First-principles data

Ga<sub>3</sub>BeNi<sub>7</sub>Ti (space group P2/m, monoclinic) by r²SCAN => B<sub>0</sub> 186 GPa
YInO2F2 (space group P21) by r²SCAN => average volume per atom 14.0 Å^3/atom
WDy<sub>6</sub>O<sub>12</sub> (space group P2<sub>1</sub>/c, monoclinic), temperature: 300 by r²SCAN => Γ<sub>4ph</sub>/Γ<sub>total</sub> of heat-carrying phonons at 300 K (r2SCAN, BTE) 15.4 %, mean free path above which phonons carry half of the heat at 300 K (Boltzmann transport, r²SCAN) 1.2 nm
Ag<sub>2</sub>PdLi<sub>2</sub> (space group I4/mmm, tetragonal) by rev-vdW-DF2 => net spin moment 0.00 μB/atom
GaCdF<sub>5</sub> (space group C2/c, monoclinic) by r²SCAN => formation energy per atom -2.71 eV per atom
olivine lithium tetrabromozincate by r²SCAN+rVV10 => average volume per atom 26.7 Å^3/atom; vs expt.: volume 24.79 Å³/atom (diffraction)
InMoSe2 (space group P63/mmc), spin-orbit: if heavy by linear response in r²SCAN => electron-phonon mass enhancement parameter λ at the r2SCAN level, after any spin-orbit coupling correction 1.25
CaAl4O7 (space group C2/c) by r²SCAN => optical permittivity ε<sub>opt</sub> 2.68, lowest optic-mode frequency ω<sub>opt</sub>,min 108 1/cm, highest optical phonon frequency for q → 0 including the nonanalytic term 1007 1/cm, reciprocal effective permittivity for polarons (1/ε∞ − 1/ε0) 0.258